Calculated properties

r²SCAN+D3(BJ) predicts that the magnesium bromide MgBr2 (space group #186) has a mean atomic volume of 26.4 Å3/atom. DFT-PBEsol gives SnSi4C3Ge2 (space group Cm) a mean atomic volume of 14.8 Å3/atom. DFT-r2SCAN predicts that ordered BeZnS1.75Se0.25 (space group #156) has a mean atomic volume of 17.4 Å3/atom. OFR2 predicts that ordered HfZr0.5Ti0.5N (space group #38) has a mean atomic volume of 14.6 Å3/atom. r²SCAN+SOC gives Sn4BN3 (space group #221) a mean atomic volume of 13.9 Å3/atom. DFT-r2SCAN gives BaHfRuAs2 (space group I-4m2) a mean atomic volume of 23.2 Å3/atom. PET-MAD-S 1.6 (machine-learned potential) predicts that ordered AcLuTe2.5S0.5 (space group #8) has a mean atomic volume of 32.9 Å3/atom. vdW-DF gives intermetallic PtNiAl2 (space group #119) a mean atomic volume of 14.1 Å3/atom. r²SCAN+D3(BJ) predicts that the silver silicide Ag4Si (space group #121) has a mean atomic volume of 17.6 Å3/atom. MACE-MPA-0 (machine-learned potential) gives intermetallic MgHfZnGa (space group #47) ((010) in-plane biaxial strain of +1.5%) a mean atomic volume of 18.0 Å3/atom. optB88-vdW gives intermetallic Hf2WIn (space group #123) a mean atomic volume of 20.1 Å3/atom. r²SCAN-L predicts that the barium lanthanum tantalum oxide Ba2LaTaO6 (space group #148) has a mean atomic volume of 16.2 Å3/atom. r²SCAN+SOC gives In2GaAsSb2 (space group #115) (at 8 GPa) a mean atomic volume of 27.3 Å3/atom. optB86b-vdW predicts that intermetallic SrLaAg2Sn2 (space group #164) has a mean atomic volume of 27.0 Å3/atom. DFT (LDA) predicts that CaPbSO6 (space group #149) has a mean atomic volume of 11.9 Å3/atom. In the lab, unstrained BP (F-43m) shows a volume of 11.68 Å³/atom (diffraction). DFT-PBEsol gives zinc-blende BP (space group F-43m) (+1% uniaxial strain along [110]) a mean atomic volume of 11.6 Å3/atom. DFT-HSE06 gives intermetallic Ag2Cu3Al2 (space group #12) a mean atomic volume of 14.3 Å3/atom. DFT-PBEsol gives the scandium cobalt rhodium silicide ScCoRhSi2 (space group #119) a mean atomic volume of 14.3 Å3/atom. PET-OMat-S (machine-learned potential) gives InAl2NP2 (space group Imm2) (at 8 GPa) a mean atomic volume of 17.3 Å3/atom. DFT-PBEsol gives ordered Ge0.375Si0.625 (space group #160) a mean atomic volume of 21.0 Å3/atom. PET-OMAD-S (machine-learned potential) predicts that intermetallic ZrNbW4 (space group #216) has a mean atomic volume of 17.6 Å3/atom. rev-vdW-DF2 predicts that Rb5CuSbAs (space group #160) has a mean atomic volume of 37.7 Å3/atom. AM05 predicts that intermetallic ZrAgAl (space group #187) has a mean atomic volume of 18.2 Å3/atom. MACE-MPA-0+D3(BJ) (machine-learned potential) gives ordered TlGaS1.5Te0.5 (space group #156) (at 1.5 GPa) a mean atomic volume of 25.9 Å3/atom.